Formula  Symmetry  System  Functional  Result  measured
RbScIn₂Cl₆ (rubidium scandium indium chloride)  R3, rhombohedral  neutral vacant Rb site (VRb), 40-atom simulation cell  DFT-r2SCAN  calculated widest gap near the Fermi level 1.440 eV; calculated gap between filled and empty levels 0.460 eV  -
BaBr₂HgO₂Pb  Cm, monoclinic  neutral vacant O site (VO) (4-fold site), 28-atom simulation cell  DFT-HSE06  calculated widest gap near the Fermi level 3.176 eV; calculated gap between filled and empty levels 3.176 eV  -
Ruddlesden–Popper O₇Sr₃Ti₂  -  -  DFT-HSE06  calculated widest gap near the Fermi level 3.414 eV; calculated gap between filled and empty levels 3.414 eV  band gap 3.44 eV (powder, 295 K, diffuse reflectance)
CdHgSeTe  P3m1  -  r2SCAN0  calculated widest gap near the Fermi level 0.923 eV; calculated gap between filled and empty levels 0.923 eV  -
AlAsGaSb  P1, triclinic  neutral Sb on the As site (SbAs) (site 2 of 3), 36-atom simulation cell  DFT (LDA)  calculated widest gap near the Fermi level 0.309 eV; calculated gap between filled and empty levels 0.309 eV  -
TlSn₂Br₅ (thallium tin bromide)  Fmmm, orthorhombic  K atom occupying a Tl lattice site (KTl), sublattice concentration 1/4  DFT-HSE06  calculated widest gap near the Fermi level 2.989 eV; calculated gap between filled and empty levels 2.989 eV  -
rock-salt SrO  Fm-3m  -  mBJ  calculated widest gap near the Fermi level 4.908 eV; calculated gap between filled and empty levels 4.908 eV  band gap 6.0 eV (NaCl type, approximate)
Cd₃Mg₃S₂Te₄  P1, triclinic  Sb atom occupying a Te lattice site (SbTe) (site 3 of 4), sublattice concentration 1/12  DFT-HSE06  calculated widest gap near the Fermi level 1.437 eV; calculated gap between filled and empty levels 0.000 eV  -
GeHf₂O₈Sn  Pmmm, orthorhombic  neutral Ge on the Sn site (GeSn), 48-atom simulation cell  AM05  calculated widest gap near the Fermi level 1.579 eV; calculated gap between filled and empty levels 1.579 eV  -
Ca₄IrO₆ (calcium iridium oxide)  R-3c, rhombohedral  S atom occupying an O lattice site (SO), sublattice concentration 1/24  DFT-HSE06  calculated widest gap near the Fermi level 1.917 eV; calculated gap between filled and empty levels 1.248 eV; net spin moment of the cell 4 μB; largest spin moment on one atom 0.588 μB  -
KNbO3  Amm2  neutral F interstitial, 30-atom cell  DD-RSH-CAM  calculated widest gap near the Fermi level 4.787 eV; calculated gap between filled and empty levels 4.787 eV; net spin moment of the cell 1 μB; largest spin moment on one atom 0.566 μB  -
Ga3AlP2Sb2  Pmm2  neutral Sb-on-P antisite (next to 2 Al and 2 Ga), 32-atom cell  DFT-HSE06  calculated widest gap near the Fermi level 0.995 eV; calculated gap between filled and empty levels 0.995 eV  -